Simulation summary

Calculations on AlB₃Sb₂As₂ (Cm) with HSE06 yield a calculated band gap of 0.3 eV.

Calculations on Ag₇Pt (Fm3̄m) (on the lattice of Rh7Pt) with r2SCAN yield a calculated band gap of 0.0 eV.

Calculations on Mo (Im-3m) with HSE06 yield a calculated band gap of 0.0 eV. As measured, it has a band gap of 0 eV (a metal, no gap).

With HSE06, we obtain for SnO₂ (Ibam) a calculated band gap of 3.1 eV. Experiment gives SnO2 (rutile, P42/mnm) a band gap of 3.8 eV (powder, UV-vis-NIR diffuse reflectance).

Calculations on HfSnS₂Se₂ (Cm) (-4.5% uniaxial strain along [001]) with HSE06+D3(BJ) (remark: doubtful) yield a calculated band gap of 0.6 eV.

With PBEsol+DMFT, we obtain for Fe₄Al₃Si (P4/mmm) a calculated band gap of 0.0 eV.

Calculations on Al7N3Sb4 (R3) (on the lattice of Ga7N3Sb4) with rSCAN yield a calculated band gap of 1.0 eV.

With GW (G₀W₀@r²SCAN), we obtain for Ba4SrAu2S8 (I4/mmm) a calculated band gap of 1.3 eV.

Calculations on cubic TiS₂ with HSE06 yield a calculated band gap of 0.2 eV. Experimentally, TiS2 (C6, P-3m1) has an optical gap of 0.7 eV (298 K, Ti1+xS2, x near 0).

With HSEsol, we obtain for RbInO₂ (R3m) (on the lattice of KInO2) a calculated band gap of 4.1 eV.

With rMGGAC, we obtain for KHg₂InSe₄ (I222) (+1.5% shear strain between [100] and [010]) (remark: doubtful: the run may have ended in a false, metastable or unconverged electronic or spin state) a calculated band gap of 2.2 eV.

Calculations on CaAg₂In (P4/mmm) with vdW-DF-cx yield a calculated band gap of 0.0 eV.